In the lab, Pd (Fm-3m) shows a volume of 14.75 Å³/atom (diffraction). With MEAM (force field), we obtain for Pd (palladium) a volume per atom of 15 Å3/atom.